DFT results

LuLi2GaS4 (lutetium lithium gallium sulfide) (No. 82)
functional: GGA-PBEsol
hole conductivity effective mass (directional harmonic mean): 2.591 m₀
G_VRH: 12.60 GPa
VRH Young's modulus: 34.21 GPa
C11: 49.13 GPa
C12: 31.76 GPa

Y2C (diyttrium carbide) (No. 63)
functional: r²SCAN
atomic volume: 24 Å³ per atom
experimental value: Y2C (R-3m): volume 22.71 Å³/atom (diffraction)

gamma-As2Rh2Sr
functional: HSE06
remark: doubtful: it includes the strain energy of another functional's geometry
E_f: -1.0 eV per atom

MgCa2F6 (magnesium calcium fluoride) (No. 162), -1.5% [0001] uniaxial strain
functional: LDA
atomic volume: 13 Å³ per atom

Tl2Ti2O7 (thallium titanium oxide) (No. 12)
functional: GGA-PBEsol
direction-averaged optical dielectric constant: 5.433
zero-frequency electronic refractive index (directional average): 2.331

Sb (antimony) (No. 139)
functional: r²SCAN
mass per unit volume: 7.239 g/cm³
average distance from the Sb site to its 12 nearest neighbors: 3.454 Å
experimental value: Sb (grey, R-3m): density 6.68 g/cm³ (293 K)

BaO2 (barium peroxide) (No. 63)
functional: HSE06
remark: doubtful: it relaxed to a cell whose proportions differ from the given one's by over 8%; without LO-TO splitting
top zone-centre optical mode: 937 cm-1
experimental value: BaO2 (I4/mmm): highest zone-centre phonon 843 cm⁻¹ (powder, Raman)

Tl2PbCl6 (thallium lead chloride) (No. 164)
functional: HSE06
calculated bandgap energy: 2.7 eV

B3 beryllium selenide, ε_biax = -2.4% in the (111) plane
functional: r²SCAN
lowest q = 0 optical phonon frequency ν_opt (minus sign if imaginary): 504.8 cm-1

O4TeZn (No. 13), keeping the ZnWO4 lattice
functional: GGA-PBEsol
remark: without LO-TO splitting
top zone-centre optical mode: 755 cm-1

ScCdAlO4 (scandium cadmium aluminum oxide) (No. 160)
functional: GGA-PBEsol
static ε_r: 14

Ti-Nb-Co compound Ti4NbCo (No. 123), sheared by +6.75% between the [001] and [100] axes
functional: HSEsol
net spin moment: 0.1 μB per atom

Cd6Be2Se5Te3 (P3m1)
functional: PET-OMat-S+D3(BJ) (machine-learned potential)
E_f: -0.4 eV per atom

Co-Pt-Fe compound CoPtFe (No. 44)
functional: GGA-PBEsol
bulk elastic modulus: 229 GPa

AlBGa2P4 (No. 38), -4.5% [010] uniaxial strain
functional: GGA-PBEsol
calculated bandgap energy: 0.5 eV

Ba-Sc-Ag compound BaSc2Ag3 (No. 123)
functional: GGA-PBEsol
DOS within ~0.2 eV of E_F: 0.757 states/eV per atom
direction-averaged Drude plasma frequency: 4.046 eV
intraband plasma energy for polarisation parallel to the basal plane: 4.479 eV
c-axis Drude plasma frequency: 3.000 eV
direction-averaged ρλ: 14.23 10⁻¹⁶ Ω m²
resistivity–mean free path product in the basal plane: 11.89 10⁻¹⁶ Ω m²